Ir3RhSn2 (space group #31)
functional: DFT-HSE06
volume: 15.7 Å³/atom

HfZr2TiSe8 (space group C2/m)
functional: r2SCAN+D3(BJ)
volume: 25.2 Å³/atom

IrSn4 (space group #68)
functional: DFT-PBEsol
volume: 22.8 Å³/atom
measured: IrSn4 (I41/acd): volume 22.66 Å³/atom (diffraction)

Co2CuNi4Pt3 (space group #5)
functional: DFT-r2SCAN
volume: 12.3 Å³/atom

body-centered tetragonal indium
functional: DFT-r2SCAN
volume: 26.6 Å³/atom
measured: volume 26.02 Å³/atom (diffraction)

Cu2NiPd (space group #166)
functional: DFT-r2SCAN
volume: 12.2 Å³/atom

Ba2Sb2Zn (space group #36)
functional: PET-OMat-S (machine-learned potential)
volume: 37.4 Å³/atom
measured: Ba2Sb2Zn (Ibam): volume 35.37 Å³/atom (200 K, diffraction)

AsCuIn2Te2 (space group #119)
functional: PET-OMat-S (machine-learned potential)
volume: 30.6 Å³/atom

GdScO3 (space group Pnma)
functional: DFT-PBEsol
volume: 12.3 Å³/atom
measured: volume 12.47 Å³/atom (diffraction)

Ge2SiY6Zn3 (space group #12)
functional: vdW-DF3-opt1
volume: 21.4 Å³/atom

CS3Y4 (space group #139)
functional: PET-OMat-S (machine-learned potential)
volume: 20.2 Å³/atom

AgO2Tl (space group #166)
functional: PET-OMAD-S (machine-learned potential)
volume: 16.1 Å³/atom

Al3Rh2Ti (space group #123)
functional: DFT-PBEsol
volume: 14.1 Å³/atom

AgAuNa2Pb2Se4 (space group #2)
functional: SevenNet-l3i5 (machine-learned potential)
volume: 28.7 Å³/atom

CuIn3La (space group #107)
functional: DFT-PBEsol
volume: 23.1 Å³/atom

As2Ga3In3P2Sb2 (space group #5)
functional: MACE-MPA-0+D3(BJ) (machine-learned potential)
volume: 26.6 Å³/atom

ordered K0.5Na0.5Sr0.5Ca0.5Br3 (space group #146)
functional: PBEsol+D3
volume: 32.7 Å³/atom

ordered Ga0.6Al0.4P (space group #5)
functional: PET-OMat-S (machine-learned potential)
volume: 20.9 Å³/atom

Ge4La3Pt2 (space group #12)
functional: DFT-PBEsol
volume: 22.5 Å³/atom

AgO2Rb2STl3 (space group #25)
functional: MACE-MPA-0 (machine-learned potential)
volume: 30.6 Å³/atom

Ca3RhGa3Ge2 (space group P-62m)
functional: DFT-PBEsol
volume: 19.5 Å³/atom

ordered CdS0.2Te0.8 (space group #8)
functional: DFT-PBEsol
volume: 32.0 Å³/atom

Hf2O7PbZr (space group #11)
functional: DFT-r2SCAN
volume: 14.5 Å³/atom

W3SiO8 (space group Immm)
functional: PET-OMAD-S (machine-learned potential)
volume: 10.1 Å³/atom

AuCoIn (space group #74)
functional: PET-OMat-S (machine-learned potential)
volume: 18.8 Å³/atom

BaBiSr (space group #129)
functional: DFT-r2SCAN
volume: 42.8 Å³/atom

Au4CeZn2 (space group #139)
functional: MACE-MPA-0 (machine-learned potential)
volume: 19.2 Å³/atom

GaGe2Sb (space group #122)
functional: DFT-HSE06
volume: 26.2 Å³/atom

Ti3V (space group Cmcm)
functional: MEAM (force field)
volume: 17.1 Å³/atom

rhodium (Rh) (space group #166)
functional: MEAM (force field)
volume: 13.7 Å³/atom
measured: Rh (Fm-3m): volume 13.75 Å³/atom (diffraction)

ordered Hf0.5Ti0.5NbGe (space group #107)
functional: DFT-r2SCAN
volume: 17.6 Å³/atom

CuPd3Pt2 (space group #123)
functional: PET-MAD-S 1.6 (machine-learned potential)
volume: 14.5 Å³/atom